Calculated properties

[HSEsol] Ga₂InZn₃Pd₃Rh₃ (Cmm2), at a pressure of 2 GPa: calculated bandgap energy = 0.00 eV
[GGA-PBEsol] SnGe₂Si₂C (P1): volume = 19.0 Å^3/atom
[r2SCAN+D3(BJ)] orthorhombic Sb₂Se₃, +2% [001] uniaxial strain, lateral dimensions fixed (remark: without LO-TO splitting): maximum zone-center phonon frequency (no LO-TO splitting) = 233 cm⁻¹ [observed: Sb2Se3 (Pnma): highest zone-centre phonon 213 cm⁻¹ (at 300 K, by Raman spectroscopy, on a single crystal)]
[DSH] ZrHfMg₂N₄ (P2/m), biaxially strained by +3.6% in the (010) plane: calculated bandgap energy = 2.14 eV
[PET-OMat-S (machine-learned potential)] AlCo₂Fe₂ (R-3m): elastic tensor component C44 = 75.64 GPa, Poisson's ratio (Voigt–Reuss–Hill average) = 0.280, longitudinal sound velocity vl (polycrystalline) = 6.185 km s⁻¹, transverse sound velocity vt of the polycrystalline aggregate = 3.419 km s⁻¹, θD from the mean sound velocity = 500.4 K
[HSEsol] W₂VTi (F-43m): lowest zone-center optical phonon frequency (negative if imaginary) = 175.2 cm⁻¹
[r²SCAN] ScPt2Zn3 (P6/mmm), +1% biaxial strain in the (0001) plane: DOS within ~0.2 eV of EF = 0.535 states/eV per atom, strain energy Es = 2.330 meV per atom, mean biaxial stress (tension positive) = 2.206 GPa
[HSE06+D3(BJ)] HfZrSnS6 (R3), at 2 GPa: volume = 20.7 Å^3/atom
[DFT-LDA] GaPd₂Sc (P6₃/mmc): volume = 16.2 Å^3/atom [observed: GaPd2Sc (Fm-3m): volume 15.97 Å³/atom (diffraction)]
[GGA-PBEsol] Ti3TaO (Pm-3m): bulk modulus B0 = 183 GPa
[MACE-MPA-0 (machine-learned potential)] In₃ZrHf₂Mg₆ (C2/m): volume = 21.5 Å^3/atom
[AM05] V₃MoTi₄C₄ (R3m): calculated bandgap energy = 0.00 eV
[GGA-PBEsol] Zn₂Cu₄HfMg (P4/mmm): E_form = -0.12 eV per atom
[PET-OMAD-S (machine-learned potential)] InCu₆Cd (P-6m2): lowest zone-center optical phonon frequency (negative if imaginary) = 71.66 cm⁻¹
[mBEEF] VCu₂LiSe₄ (P-42m): volume = 24.2 Å^3/atom
[PET-MAD-S 1.6 (machine-learned potential)] In₅P₃AsSb (R3m): lowest zone-center optical phonon frequency (negative if imaginary) = 30.72 cm⁻¹, direction-averaged lattice contribution to the thermal conductivity at room temperature = 11.72 W/mK, κL perpendicular to c at room temperature = 13.68 W/mK, c-axis lattice thermal conductivity at room temperature = 7.808 W/mK, average κL at room temperature (isotopically pure) = 11.76 W/mK